Task: estimate the HSE06@PBE result for the (001) surface of diamond cubic Si in Fd-3m (21.7 Å film, hydrogen-capped).
Answer: VBM depth below vacuum 5.1 eV

Task: estimate the HSEsol result for the (110) facet of tetragonal HfTiO4 (hafnium titanate) in I41md (thickness t = 9.4 Å).
Answer: VBM depth below vacuum 8.8 eV

Q: What does LDA+U give for a (001)-oriented titanium(IV) oxide-II surface (thickness t = 7.3 Å)?
A: The VBM depth below vacuum is 6.7 eV.
Measurements on TiO2 (P42/mnm) find an ionisation energy of 7.36 eV (single crystal, (001) face, photoelectron spectroscopy).

Q: What does PBE give for a (100)-oriented t-zirconium oxide surface (thickness t = 5.4 Å)?
A: The VBM depth below vacuum is 4.9 eV.

Task: estimate the B3LYP+D3(BJ) result for a (11-20)-oriented delafossite copper(I) gallium oxide surface (thickness t = 7.4 Å).
Answer: VBM depth below vacuum 5.6 eV

Task: estimate the SCAN result for a 2D form of trigonal SSeZr in P3m1 (2-layer stack) (remark: doubtful).
Answer: VBM depth below vacuum 6.0 eV

Task: estimate the PBE+D3+SOC result for a sheet of Sn2Ge2SeS7 (remark: doubtful).
Answer: VBM depth below vacuum 6.4 eV

Task: estimate the WC result for the (001) facet of tetragonal Li4NH (lithium nitride hydride) in I41/a (thickness t = 4.9 Å).
Answer: VBM depth below vacuum 2.5 eV

Task: estimate the r2SCAN+rVV10 result for a 2D form of 6R-lead diiodide (1 monolayer).
Answer: VBM depth below vacuum 6.6 eV

Q: What does HSE06@PBE give for the (010) surface of Ga3Sb2P in Imm2 (18.7 Å film)?
A: The VBM depth below vacuum is 4.8 eV.

Q: What does HSE06 give for a (11-20)-oriented rhombohedral AsBrZn2 surface in R3m (thickness t = 4.0 Å)?
A: The VBM depth below vacuum is 6.2 eV.

Q: What does HSE06@PBE give for the (100) surface of In2AlAs3 in I-4m2 (8.5 Å film)?
A: The VBM depth below vacuum is 5.3 eV.

Task: estimate the PBEsol result for a (11-20)-oriented trigonal AsCd2MgP surface in P3m1 (thickness t = 6.3 Å).
Answer: VBM depth below vacuum 5.0 eV

Q: What does LAK give for a (100)-oriented orthorhombic FeSTe surface in Pmn21 (thickness t = 3.6 Å) (remark: doubtful)?
A: The VBM depth below vacuum is 5.0 eV.

Q: What does PBEsol give for a (0001)-oriented α-quartz germanium oxide surface (thickness t = 7.6 Å)?
A: The VBM depth below vacuum is 8.2 eV.

Task: estimate the PBEsol result for a (100)-oriented orthorhombic Cd2S2SeZn surface in Imm2 (thickness t = 6.1 Å).
Answer: VBM depth below vacuum 5.8 eV

Task: estimate the HSE06@PBE result for the (110) facet of tetragonal SnSe2 (stannic selenide) in I-42d (thickness t = 8.9 Å).
Answer: VBM depth below vacuum 6.8 eV

Task: estimate the PBE result for a (110)-oriented zinc-blende aluminum monophosphide surface (thickness t = 5.8 Å).
Answer: VBM depth below vacuum 5.6 eV

Task: estimate the HSE06 result for a (11-20)-oriented trigonal CsF6RbSn surface in P3m1 (thickness t = 6.2 Å).
Answer: VBM depth below vacuum 9.5 eV

Q: What does PBE give for a (11-20)-oriented wurtzite beryllium telluride surface (thickness t = 12.0 Å)?
A: The VBM depth below vacuum is 5.3 eV.

Task: estimate the PBE+D3 result for a sheet of alpha-SnO in P4/nmm (2 layers).
Answer: VBM depth below vacuum 4.5 eV
As measured, SnO (P4/nmm) has an ionisation energy of 4.65 eV (film, p-type, measured in air, photoelectron spectroscopy in air).

Q: What does PBEsol give for the (11-20) facet of trigonal CdGeN2 (cadmium germanium nitride) in P3m1 (thickness t = 9.8 Å)?
A: The VBM depth below vacuum is 5.0 eV.

Task: estimate the LDA result for a sheet of BiSbSeTe2.
Answer: VBM depth below vacuum 5.4 eV

Q: What does r2SCAN give for the (101) surface of PtS in P42/mmc (12.1 Å film)?
A: The VBM depth below vacuum is 5.6 eV.

Task: estimate the r2SCAN result for a 2D form of rhombohedral Bi2GeTe4 in R3m (1 monolayer) (remark: doubtful).
Answer: VBM depth below vacuum 4.8 eV

Q: What does rVV10 give for a 2D form of α-tin(II) selenide (1 monolayer)?
A: The VBM depth below vacuum is 4.5 eV.
Experiment gives SnSe (orthorhombic (GeS-type, Pnma)) an ionisation energy of 4.92 eV ((100) face, XPS secondary cut-off).

Q: What does HSE06@PBE give for a sheet of AlBr3 in C2/m (3 layers)?
A: The VBM depth below vacuum is 7.7 eV.

Task: estimate the PBEsol result for the (010) surface of SnSi3CGe3 in Cm (7.7 Å film).
Answer: VBM depth below vacuum 4.8 eV

Q: What does PBEsol give for a (11-20)-oriented trigonal GeSi2Sn surface in P3m1 (hydrogen-terminated film, 4.0 Å thick)?
A: The VBM depth below vacuum is 5.4 eV.

Task: estimate the PBEsol result for a (100)-oriented monoclinic Mg5O6Zn surface in C2/m (thickness t = 6.3 Å).
Answer: VBM depth below vacuum 5.1 eV

Task: estimate the HSE06 result for a sheet of In3Ga3Se2STe3 (remark: doubtful).
Answer: VBM depth below vacuum 5.2 eV

Task: estimate the LDA result for a 2D form of orthorhombic BN (boron nitride) in Fmm2 (2-layer stack).
Answer: VBM depth below vacuum 6.0 eV